Computed values

With r²SCAN, we obtain for YAg6Zn6 (space group Immm) (remark: metallic, and in good metals electrons carry most of the heat) a K/μ of 3.32, a longitudinal wave velocity of 4.01 km/s, a shear-wave speed c_s of 1.86 km/s, an average sound speed v_avg of 2.09 km/s, a Debye temperature T_D of 244 K and a κ_L,min of 0.66 W/m-K. With r²SCAN, we obtain for LaSc2O4 (space group Fd-3m) (remark: metallic, and in good metals electrons carry most of the heat) a K/μ of 3.53, a longitudinal wave velocity of 6.45 km/s, a shear-wave speed c_s of 2.92 km/s, an average sound speed v_avg of 3.30 km/s, a Debye temperature T_D of 404 K and a κ_L,min of 1.2 W/m-K. With r²SCAN, we obtain for YMg12 (space group I4/mmm) (remark: metallic, and in good metals electrons carry most of the heat) a K/μ of 1.31, a longitudinal wave velocity of 6.34 km/s, a shear-wave speed c_s of 3.90 km/s, an average sound speed v_avg of 4.31 km/s, a Debye temperature T_D of 447 K and a κ_L,min of 0.96 W/m-K. Calculations on BaRhP (space group P213) with r²SCAN (remark: metallic, and in good metals electrons carry most of the heat) yield a K/μ of 2.87, a longitudinal wave velocity of 4.44 km/s, a shear-wave speed c_s of 2.16 km/s, an average sound speed v_avg of 2.43 km/s, a Debye temperature T_D of 255 K and a κ_L,min of 0.61 W/m-K. With r2SCAN+rVV10, we obtain for PaNBr (space group R-3m) a K/μ of 1.92, a longitudinal wave velocity of 3.20 km/s, a shear-wave speed c_s of 1.77 km/s, an average sound speed v_avg of 1.97 km/s, a Debye temperature T_D of 210 K and a κ_L,min of 0.48 W/m-K. With r2SCAN+rVV10, we obtain for CaLaPTe (space group R3m) a K/μ of 1.60, a longitudinal wave velocity of 4.65 km/s, a shear-wave speed c_s of 2.71 km/s, an average sound speed v_avg of 3.01 km/s, a Debye temperature T_D of 289 K and a κ_L,min of 0.58 W/m-K. Calculations on RhSn4 (space group P3121) with r²SCAN (remark: metallic, and in good metals electrons carry most of the heat) yield a K/μ of 2.02, a longitudinal wave velocity of 4.03 km/s, a shear-wave speed c_s of 2.20 km/s, an average sound speed v_avg of 2.45 km/s, a Debye temperature T_D of 256 K and a κ_L,min of 0.57 W/m-K. Measurements on it find a Debye temperature of 270 K (single crystal, calorimetric, low-temperature specific heat). Calculations on ScV3Ru4 (space group P4/mmm) with r²SCAN (remark: metallic, and in good metals electrons carry most of the heat) yield a K/μ of 2.41, a longitudinal wave velocity of 6.10 km/s, a shear-wave speed c_s of 3.15 km/s, an average sound speed v_avg of 3.53 km/s, a Debye temperature T_D of 435 K and a κ_L,min of 1.2 W/m-K. With r²SCAN, we obtain for Ca4MgZn (space group F-43m) (remark: metallic, and in good metals electrons carry most of the heat) a K/μ of 2.00, a longitudinal wave velocity of 4.45 km/s, a shear-wave speed c_s of 2.44 km/s, an average sound speed v_avg of 2.72 km/s, a Debye temperature T_D of 251 K and a κ_L,min of 0.50 W/m-K. Calculations on ZnFeO(BO3) (space group Pmc21) with r2SCAN+U yield a K/μ of 2.51, a longitudinal wave velocity of 7.39 km/s, a shear-wave speed c_s of 3.77 km/s, an average sound speed v_avg of 4.22 km/s, a Debye temperature T_D of 589 K and a κ_L,min of 1.8 W/m-K. With r²SCAN, we obtain for BaSrGa2Ge2 (space group P-3m1) (remark: metallic, and in good metals electrons carry most of the heat) a K/μ of 1.22, a longitudinal wave velocity of 4.34 km/s, a shear-wave speed c_s of 2.72 km/s, an average sound speed v_avg of 3.00 km/s, a Debye temperature T_D of 300 K and a κ_L,min of 0.61 W/m-K. With r²SCAN, we obtain for La3CuAl2O9 (space group P-3m1) a K/μ of 1.58, a longitudinal wave velocity of 7.43 km/s, a shear-wave speed c_s of 4.35 km/s, an average sound speed v_avg of 4.83 km/s, a Debye temperature T_D of 645 K and a κ_L,min of 1.8 W/m-K.